DFT results

Calculations on Co8Sn (space group I4/mmm) (spins ferromagnetic) with r2SCAN meta-GGA yield a calculated E_g of 0.00 eV.

With DFT (PBEsol), we obtain for thallium astatide (space group Fm-3m) a bulk modulus B_0 of 18 GPa.

Calculations on C36H32O4 (space group P-1) (at 2 GPa) with r²SCAN+D3(BJ) yield a volume per atom of 8.1 Å³/atom. Experimentally, C36H32O4 (P-1) at ambient pressure has a volume of 9.75 Å³/atom (293 K, diffraction).

With r²SCANh+SOC, we obtain for Pb4Sn2S3Se3 (space group Cm) (-1% biaxial strain in the (100) plane) a calculated E_g of 0.42 eV.

Calculations on Sr2Mg2ZnCu3Si4 (space group Cm) with WC yield a formation energy from the elements of -0.32 eV atom⁻¹.

Calculations on C22H2F10O2Se3 (space group P-1) with rVV10 yield a calculated E_g of 1.51 eV.

With QSGW, we obtain for La2ScAlO6 (space group R-3) an absorption edge at α = 10 μm⁻¹ of 7.425 eV, a reflectance at 589 nm of 10.81 %, a RI at 589 nm of 1.980, an imaginary refractive index (589 nm) of 0.000, a RI at 193 nm of 2.346 and an imaginary refractive index (193 nm) of 0.000.

Calculations on Ta2MoGe2Si4 (space group C2) (at 6 GPa) with PET-OMat-S (machine-learned potential) yield a volume per atom of 14.4 Å³/atom.

Calculations on BaAu4Sn (space group F-43m) with PET-OMat-S (machine-learned potential) yield a longitudinal sound velocity v_l (polycrystalline) of 2.634 km s⁻¹, an aggregate shear-wave velocity V_S of 0.697 km s⁻¹ and a Θ_D (elastic) of 82.87 K.

With OFR2, we obtain for Zr3TaC2 (space group P-3m1) a density of electronic states g(E) within roughly 0.4 eV on either side of the Fermi level of 0.745 states/eV per atom.

Calculations on Li3AgAl4O8 (space group R-3m) with r2SCAN meta-GGA yield a harmonic average of the effective mass of holes over crystal directions of 1.551 m_0.

Calculations on Mg2Ge2S3Se (space group R-3m) with GW (G₀W₀@HSE06) yield a calculated E_g of 1.28 eV.